First-principles data

## rock-salt SrO
SevenNet-0+D3(BJ) (machine-learned potential) results
volume: 17 Å³ per atom
experiment: volume 17.18 Å³/atom (diffraction)

## WMoO<sub>4</sub>Br<sub>4</sub> in Pm, No. 6
rev-vdW-DF2 results
volume: 25 Å³ per atom

## Ge<sub>2</sub>HfSi<sub>3</sub>N<sub>8</sub> in Pm, No. 6
PBEsol results
volume: 12 Å³ per atom

## Al<sub>3</sub>In<sub>3</sub>Ga<sub>2</sub>P<sub>6</sub>As<sub>2</sub> in P1, No. 1
PET-OMat-S (machine-learned potential) results
volume: 23 Å³ per atom

## ordered AlAs<sub>0.75</sub>Sb<sub>0.25</sub> in Pmm2, No. 25
PBEsol results
volume: 24 Å³ per atom

## ordered Zn<sub>0.5</sub>Cd<sub>0.5</sub>Se in P-4m2, No. 115
r2SCAN+D4 results
volume: 24 Å³ per atom

## Zn<sub>3</sub>As<sub>2</sub>P<sub>4</sub> in P-43m, No. 215
r²SCAN results
volume: 20 Å³ per atom

## InGa<sub>2</sub>Al<sub>3</sub>P<sub>6</sub> in Cm, No. 8
PBEsol results
volume: 21 Å³ per atom

## MnAuIn<sub>4</sub> in I422, No. 97
PBEsol results
volume: 21 Å³ per atom

## Mg<sub>3</sub>Sn in P6<sub>3</sub>/mmc, No. 194
PET-MAD-S 1.6 (machine-learned potential) results
volume: 22 Å³ per atom

## Nb4As3N in C2
r²SCAN results
volume: 16 Å³ per atom

## ordered CdS<sub>0.2</sub>Se<sub>0.8</sub> in R3m, No. 160
PBE results
volume: 29 Å³ per atom

## TaPtAs<sub>2</sub>Br<sub>2</sub> in Pm, No. 6
PBE+D3(BJ) results
volume: 22 Å³ per atom

## Si<sub>2</sub>GeN<sub>4</sub> in P2<sub>1</sub>/m, No. 11
PBEsol results
volume: 11 Å³ per atom

## B20 NiSi in P213
LDA results
volume: 11 Å³ per atom
experiment: NiSi (Pnma): volume 12.10 Å³/atom (diffraction)

## ordered Sc<sub>0.25</sub>Al<sub>0.75</sub>N in P3m1, No. 156
PBEsol results
volume: 11 Å³ per atom

## Bi<sub>2</sub>Sb<sub>2</sub>SeTe<sub>5</sub> in Pm, No. 6
PET-OMat-S+D3(BJ) (machine-learned potential) results
volume: 32 Å³ per atom

## CuAu-I Al<sub>0.5</sub>In<sub>0.5</sub>As
PW91 results
volume: 26 Å³ per atom

## TiNbO<sub>4</sub> in I-4m2, No. 119
r²SCAN results
volume: 12 Å³ per atom

## Zr<sub>2</sub>Fe in I4/mcm, No. 140
PBEsol results
volume: 18 Å³ per atom
experiment: volume 19.01 Å³/atom (diffraction)

## Sn<sub>2</sub>SiGe<sub>3</sub> in Cm, No. 8
SevenNet-l3i5 (machine-learned potential) results
volume: 27 Å³ per atom

## Ta6HgSn in Pm-3
SevenNet-l3i5 (machine-learned potential) results
volume: 19 Å³ per atom

## LaYSc<sub>2</sub>O<sub>6</sub> in Cm, No. 8
MACE-MPA-0 (machine-learned potential) results
volume: 14 Å³ per atom

## Ti2SO in Imm2
SevenNet-0+D3(BJ) (machine-learned potential) results
volume: 12 Å³ per atom